Q: What does r2SCAN+rVV10 give for Re2TeSe2S in P-1?
A: The electrons per atom (filled shells, Re 5d) is 5.7, the band centre from the valence band top (filled shells, Re 5d) is -3.13 eV, the electrons per atom (filled shells, Te 5s) is 1.8, the band centre from the valence band top (filled shells, Te 5s) is -11.39 eV, the electrons per atom (filled shells, Te 5p) is 4.0 and the band centre from the valence band top (filled shells, Te 5p) is -3.20 eV.

Q: What does r2SCAN+rVV10 give for Rb5LiBi2 in P6_3/mmc?
A: The formation energy is -0.49 eV/atom.

Task: estimate the r2SCAN shifted to the HSE06 gap result for MgSn2O2(PO4)2 in Fdd2.
Answer: refractive index at long wavelengths 1.70, electronic permittivity 2.89, refractive index at 589 nm 1.72, birefringence at long wavelengths 0.021, birefringence at 589 nm 0.022 and Abbe number 53

Q: What does DFT (r2SCAN) give for SmFeSb3 in Pbcm?
A: The field gradient Vzz (Fe) is -3.75 ×10²¹ V/m² and the field gradient's asymmetry (Fe) is 0.34.

Q: What does r2SCAN+U give for Rb3Ce(AsO4)2 in P-3m1?
A: The other spins edge below the valence band top is 2.50 eV and the other spins edge above the conduction band bottom is 0.13 eV.

Task: estimate the DFT (r2SCAN) result for Yb3Ga4Ge6 in C2/m.
Answer: computed band gap 0.00 eV

Q: What does r2SCAN+rVV10 give for Rb5LaO4 in Pmmn?
A: The formation energy is -1.80 eV/atom.

Task: estimate the r2SCAN+U+rVV10 result for V2O3F3 in Cm.
Answer: magnetic moment 0.00 μB/atom

Q: What does DFT (r2SCAN) give for Nb4GaC2S in P-6m2?
A: The width of hyperbolic range is 0.14 eV and the mean interband ε2 from 800 to 2500 nm is 50.

Task: estimate the DFT (r2SCAN) result for Y2GaSi2 in Immm.
Answer: electrons per atom (filled shells, Y 4d) 2.2, band centre from the Fermi level (filled shells, Y 4d) -2.05 eV, electrons per atom (filled shells, Ga 4s) 1.1, band centre from the Fermi level (filled shells, Ga 4s) -6.43 eV, electrons per atom (filled shells, Ga 4p) 2.2 and band centre from the Fermi level (filled shells, Ga 4p) -3.13 eV

Task: estimate the r2SCAN+rVV10 result for Na2PoCl6 in Pnnm.
Answer: energy above hull 0.0 meV/atom, cohesive energy 2.89 eV/atom, density 3.16 g/cm³ and formation energy with spin-orbit coupling -1.424 eV/atom

Q: What does DFT (r2SCAN) give for SrAg5Al7 in Imm2?
A: The unscreened plasma energy of free electrons is 4.77 eV, the least unscreened plasma energy over polarisations is 4.50 eV, the lowest plasmon is 12.27 eV, the plasmonic quality −ε1/ε2 at 633 nm is 0.27, the sunlight absorbed by an opaque piece is 33 % and the daylight through a 10 nm film is 14 %.

Q: What does DFT (r2SCAN) give for MnFePd6 in P4/mmm (remark: metallic, and in good metals electrons carry most of the heat)?
A: The bulk over shear modulus is 2.62, the longitudinal sound speed is 4.97 km/s, the transverse sound speed is 2.50 km/s, the mean sound speed is 2.80 km/s, the Debye temperature is 342 K and the minimum lattice thermal conductivity is 0.93 W/(m K).

Q: What does r2SCAN+rVV10 give for TlHgCl3 in Pnma?
A: The mean Bader charge (Tl) is 0.77 e, the mean Bader charge (Hg) is 0.92 e and the mean Bader charge (Cl) is -0.57 e.

Q: What does r2SCAN+rVV10 give for SnSe3 in P2_1/m?
A: The bulk modulus is 21 GPa.

Task: estimate the DFT (r2SCAN) result for K3TcO5 in P3_121.
Answer: mean Bader charge (K) 0.86 e, mean Bader charge (Tc) 2.64 e and mean Bader charge (O) -1.05 e

Task: estimate the DFT (r2SCAN) result for CaCuSn2 in Cmcm.
Answer: formation energy -0.40 eV/atom

Q: What does DFT (r2SCAN) give for RaSr2Y6O12 in P-6?
A: The electron mass (in the ab plane) is 3.2 m_e and the electron mass (along c) is 0.23 m_e.

Task: estimate the r2SCAN+rVV10 result for La3ScSb2 in Immm.
Answer: permittivity at 633 nm (ε1) 2.7 and permittivity at 633 nm (ε2) 9.7

Q: What does r2SCAN+U give for FrV(SO4)2 in P-3?
A: The field gradient Vzz (S) is -2.76 ×10²¹ V/m², the field gradient's asymmetry (S) is 0.00, the quadrupole coupling size (S) is 4.63 MHz and the highest NQR line (S) is 2.32 MHz.

Q: What does r2SCAN+rVV10 give for Cs2Au2ThSe4 in C2/m?
A: The energy above hull is 59 meV/atom, the cohesive energy is 4.15 eV/atom, the density is 7.31 g/cm³ and the formation energy with spin-orbit coupling is -1.217 eV/atom.

Task: estimate the r2SCAN+rVV10 result for C6H8AuCl5N4 in C2/c.
Answer: volume 13.5 Å³/atom
Measurements on it find a volume of 14.07 Å³/atom (213 K, diffraction).

Task: estimate the r2SCAN+U+rVV10 result for RuVCl6 in P31m.
Answer: mean Bader charge (Ru) 1.17 e, mean Bader charge (V) 1.70 e and mean Bader charge (Cl) -0.48 e

Q: What does hybrid DFT (HSE06) give for Y6RuO12 in R-3?
A: The electron mass in the lightest direction is 3.6 m_e, the electron mass in the heaviest direction is 4.1 m_e, the electron density of states mass is 2.6 m_e, the effective density of conduction states at 300 K is 1.1e+20 per cm³, the hole mass is 3.1 m_e and the hole mass in the lightest direction is 2.8 m_e.